With r²SCAN, we obtain for GaInPd4Nb2 in No. 47 (+4.5% shear deformation between [001] and [100]) a calculated band gap of 0.00 eV.
Calculations on CuAgS in No. 63 (biaxially strained by -3% in the (001) plane) with PBEsol+D3 (remark: doubtful: it relaxed to a cell whose proportions differ from the given one's by over 8%) yield an average volume per atom of 16.3 Å^3/atom. Experiment gives unstrained CuAgS (Cmcm) a volume of 18.00 Å³/atom (diffraction).
Calculations on Ga5In3Sb5As3 in No. 25 with HSE (remark: doubtful: it includes the strain energy of another functional's geometry) yield an E_form of -0.27 eV atom⁻¹.
With MACE-MPA-0 (machine-learned potential), we obtain for HfTaCr2C4 in No. 10 (remark: not the ground state) a G_VRH of 163.0 GPa, an E_Hill of 409.2 GPa, a ν_H of 0.255, a polycrystalline longitudinal sound velocity of 6.813 km s⁻¹, an isotropic aggregate V_S of 3.906 km s⁻¹ and an elastic-constant Debye temperature T_D of 600.9 K.